compound & space group & system & lab value & functional & remark & mean atomic volume [Å^3/atom] \\
\hline
alpha-Ta5Si3 & I4/mcm & +2.4% biaxial strain in the (001) plane & unstrained Ta5Si3 (I4/mcm): volume = 15.76 Å³/atom (diffraction) & PET-OMAD-S (machine-learned potential) & - & 16.1 \\
trigonal InGaAlSb3 & P3m1, No. 156 & +1.5% (0001) biaxial strain & - & PET-OMat-S (machine-learned potential) & - & 33.0 \\
rhombohedral ZrMoC2 & R-3m, No. 166 & - & - & DFT-PBE & - & 11.5 \\
PtPdGeSi & P21/m & -1% biaxial strain in the (001) plane & - & DFT-PBE & - & 15.9 \\
cubic In4SbP3 & P-43m, No. 215 & +3% (001) biaxial strain & - & DFT (r2SCAN) & - & 28.7 \\
CdSnO2 & P21/m & at 12 GPa & - & PET-MAD-S 1.6+D3(BJ) (machine-learned potential) & - & 12.8 \\
trigonal Y3GaN4 & P3m1, No. 156 & - & - & PET-MAD-S 1.6 (machine-learned potential) & doubtful: it relaxed to a cell whose proportions differ from the given one's by over 8% & 15.9 \\
monoclinic HfTiSi2 & P2_1/m, No. 11 & - & - & MACE-MPA-0 (machine-learned potential) & - & 16.0 \\
2H-SiGe & - & +2.4% uniaxial strain parallel to [11-20] & - & GFN1-xTB (tight binding) & - & 23.4 \\
B2 ScRu & Pm-3m, No. 221 & at 8 GPa & ScRu (Pm-3m) at ambient pressure: volume = 16.43 Å³/atom (diffraction) & DFT-PBEsol & - & 15.2 \\
hexagonal Li2SrHfGe2 & P-62m, No. 189 & -2.4% uniaxial strain parallel to [11-20] & - & PET-MAD-S 1.6+D3(BJ) (machine-learned potential) & - & 19.5 \\
orthorhombic Hf3TiO8 & Amm2, No. 38 & - & - & MACE-MPA-0 (machine-learned potential) & - & 11.0 \\
orthorhombic WO3 & Cmcm, No. 63 & -1% uniaxial strain parallel to [100] & unstrained WO3 (P21/c): volume = 13.24 Å³/atom (diffraction) & DFT (r2SCAN) & - & 14.0 \\
hexagonal Ni4GeSn & P-6m2, No. 187 & - & - & DFT (r2SCAN) & - & 12.6 \\
VPtTe4 & P2/m & - & - & PBE+D3(BJ) & - & 24.7 \\
hexagonal TiSiC2 & P6_3mc, No. 186 & +1.5% uniaxial strain parallel to [0001] & - & DFT-PBE & - & 11.9 \\
cubic Ta2MoHg & Fm-3m, No. 225 & at 12 GPa & - & DFT-PBEsol & - & 16.6 \\
tetragonal W3MoO12 & I4mm, No. 107 & - & - & PET-MAD-S 1.6 (machine-learned potential) & - & 14.0 \\
tetragonal Ba2ZrTiO6 & P4mm, No. 99 & initial space group P4mm & - & rigid-ion Morse (force field) & doubtful: this method may have relaxed the cell to another structure than the given one & 13.8 \\
Gd2ZnSb2 & Ibam & - & - & PBE+U & - & 27.3 \\
Re2SeTe3 & P3m1 & - & - & rev-vdW-DF2 & - & 24.4 \\
Al & Fm-3m & - & volume = 16.41 Å³/atom (diffraction) & PET-OMAD-S (machine-learned potential) & - & 16.2 \\
white tin (Sn) & - & - & volume = 27.06 Å³/atom (298 K, diffraction) & DFT (LDA) & - & 26.7 \\
tetragonal MnFePt6 & P4/mmm, No. 123 & +1% uniaxial strain parallel to [110] & - & PET-OMat-S (machine-learned potential) & - & 15.1 \\
tetragonal Fe2Mn & I4/mmm, No. 139 & - & - & DFT-PBEsol & doubtful & 10.4 \\
Li4Au2GaPb & R3m & -2% biaxial strain in the (10-10) plane & - & MACE-MPA-0 (machine-learned potential) & - & 16.6 \\
trigonal HfMoN2 & P-3m1, No. 164 & P-3m1-ordered, unlike-pair fraction 25% & - & DFT (r2SCAN) & - & 10.9 \\
hexagonal ZrBeSi & P6_3/mmc, No. 194 & +1.5% (10-10) biaxial strain & - & revTPSS & - & 14.7 \\
rhombohedral AgCu2Al & R-3m, No. 166 & - & - & PET-OMat-S (machine-learned potential) & - & 14.0 \\
tetragonal Cd5SeTe4 & I4/mmm, No. 139 & - & - & DFT (r2SCAN) & - & 27.3 \\
hexagonal WNbAlN3 & P-62c, No. 190 & - & - & DFT-PBE & - & 10.9 \\
trigonal SrCd2As2 & P-3m1, No. 164 & +3% uniaxial strain parallel to [1-100] & - & PET-MAD-S 1.6 (machine-learned potential) & - & 26.2 \\